DFT results

2H-gallium(II) sulfide, +3% [11-20] uniaxial strain, lateral dimensions fixed by DD-PBE0 -> calculated smallest direct gap 2.521 eV; vs measured: unstrained GaS (P63/mmc): smallest direct gap 2.79 eV (powder, diffuse reflectance)
MoNb₂Si₂ (#127) by DFT-r2SCAN -> volume 15.3 Å³ per atom
LuAg₂GaS₄ (#82) by DFT-r2SCAN (remark: without LO-TO splitting) -> highest zone-center phonon 350 cm⁻¹
Li₂NaInCl₆ (#146) by DFT-r2SCAN -> electron effective mass 0.83 electron masses
TiTa₂C₂ (#71) by optB88-vdW -> density of states within about 0.4 eV of the Fermi level 0.505 states/eV per atom
La₂InGa₃Al₄ (#38) by MACE-MPA-0 (machine-learned potential) (remark: without LO-TO splitting) -> highest zone-center phonon 292 cm⁻¹
La2Pd2ZnHgGa4 (C222) by r2SCAN+SOC -> formation energy -0.69 eV per atom
KNa₂P (#225) by PBEsol+D3 -> calculated band gap 1.19 eV
SnHfO₄ (#47) by DFT-r2SCAN -> lowest optical phonon at the zone centre (negative if imaginary) 64.48 cm⁻¹
Rb₂Pb₂S₃ (#12) by DFT (LDA) -> transverse speed of sound in a polycrystal 1.423 km/s, elastic Debye temperature 151.5 K
CsIF₆ (cesium hexafluoroiodate(V)) (#148), +1% isotropic strain within the (10-10) plane by DFT-r2SCAN -> lattice constant c 8.288 Å, density 4.034 g/cm³, mean distance to the nearest neighbour 2.137 Å, shortest distance from F to its first shell of neighbours 1.998 Å, longest distance from F to its first shell of neighbours 1.999 Å, strain normal to the (10-10) plane -0.381 %
CsKAg₂O₄ (#5), -2% isotropic strain within the (001) plane by SevenNet-l3i5 (machine-learned potential) -> energy relative to the unstrained cell 2.641 meV/atom, mean in-plane stress, positive in tension -0.938 GPa